When HfC (Fm-3m) is measured, the bulk modulus is 242 GPa (B1 NaCl, 298 K).
Q: What does PET-OMAD-S (machine-learned potential) give for rock-salt HfC in Fm-3m?
A: The bulk modulus is 227 GPa.

Task: estimate the LDA result for cubic barium hydride fluoride in F4̄3m.
Answer: bulk modulus 51 GPa

Task: estimate the MACE-MPA-0 (machine-learned potential) result for trigonal MgCdO₂ in P3m1.
Answer: bulk modulus 92 GPa

Task: estimate the PET-OMat-S (machine-learned potential) result for Ba4Y2ScAlSe10 in Cm.
Answer: bulk modulus 29 GPa

Task: estimate the SevenNet-0 (machine-learned potential) result for trigonal KLiNb₂Se₄ in P3̄m1.
Answer: bulk modulus 64 GPa

Q: What does PET-OMat-S (machine-learned potential) give for L10 CoPt in P4/mmm?
A: The bulk modulus is 152 GPa.

Q: What does PET-OMAD-S (machine-learned potential) give for tetragonal Pb₃Si in P4̄m2?
A: The bulk modulus is 35 GPa.

Q: What does MACE-MPA-0 (machine-learned potential) give for tetragonal Li₂TaAsO₆ in P4/m?
A: The bulk modulus is 152 GPa.

Task: estimate the PBEsol result for tetragonal CrVCN in P4/mmm.
Answer: bulk modulus 295 GPa

Q: What does PET-MAD-S 1.6 (machine-learned potential) give for monoclinic Li₃Sn₂Bi₂ in C2/m?
A: The bulk modulus is 10 GPa.

Q: What does PBE give for cubic IrAl in Pm3̄m (with the lattice vectors of NiAl)?
A: The bulk modulus is 393 GPa.

Q: What does PBE+D3(BJ) give for trigonal CdZnS₂ in P3m1?
A: The bulk modulus is 69 GPa.

Task: estimate the r2SCAN result for LuH2 in Fm-3m (on the lattice of LaH2).
Answer: bulk modulus 9 GPa

In the lab, LaN (Fm-3m) shows a bulk modulus of 135 GPa (rocksalt (B1), powder, 300 K, high-pressure XRD).
Task: estimate the PBE result for rock-salt LaN in Fm-3m.
Answer: bulk modulus 123 GPa

Task: estimate the PET-OMat-S (machine-learned potential) result for rhombohedral Zr₃Ge₃N₈ in R3.
Answer: bulk modulus 117 GPa

Task: estimate the PET-MAD-S 1.6 (machine-learned potential) result for orthorhombic HfZrW₂Mo₂ in Imm2.
Answer: bulk modulus 173 GPa